First-principles data

Pb₂TiReO₆ in C2/m
functional: HSE
largest atomic moment: 1.36 μB
magnetisation: 0.00 T
lead of parallel spins over the best other order: -104 meV per magnetic atom

L12 Fe<sub>3</sub>Au
functional: r²SCAN
largest atomic moment: 3.02 μB
magnetisation: 1.89 T
size of the spin polarisation at Fermi level: 75 %
lead of parallel spins over the best other order: 150 meV per magnetic atom

KMn<sub>2</sub>P<sub>2</sub> in I4/mmm, tetragonal
functional: r²SCAN
largest atomic moment: 3.45 μB
magnetisation: 0.00 T
size of the spin polarisation at Fermi level: 0.00 %
lead of parallel spins over the best other order: -297 meV per magnetic atom

paramelaconite (Cu<sub>4</sub>O<sub>3</sub>)
functional: r²SCAN
largest atomic moment: 0.57 μB
magnetisation: 0.00 T
lead of parallel spins over the best other order: -30 meV per magnetic atom
experiment: ordered moment = 0.46 μB (single crystal, for Cu, single-crystal neutron diffraction)

TiFeBe4 in P-6m2
functional: r²SCAN
largest atomic moment: 1.99 μB
magnetisation: 0.00 T
size of the spin polarisation at Fermi level: 0.00 %
lead of parallel spins over the best other order: -183 meV per magnetic atom

Li<sub>2</sub>CoO<sub>2</sub> in P4<sub>2</sub>/nmc, tetragonal
functional: r2SCAN+U
largest atomic moment: 2.41 μB
magnetisation: 0.00 T
lead of parallel spins over the best other order: -66 meV per magnetic atom

BaTi<sub>4</sub>Cu<sub>2</sub> in P4/mmm, tetragonal
functional: r²SCAN
remark: the magnetic order is undecided
largest atomic moment: 0.09 μB
magnetisation: 0.01 T
size of the spin polarisation at Fermi level: 6 %

SrLa<sub>2</sub>Fe<sub>2</sub>O<sub>7</sub> in I4mm, tetragonal
functional: r2SCAN+U
largest atomic moment: 3.87 μB
magnetisation: 0.00 T
lead of parallel spins over the best other order: -276 meV per magnetic atom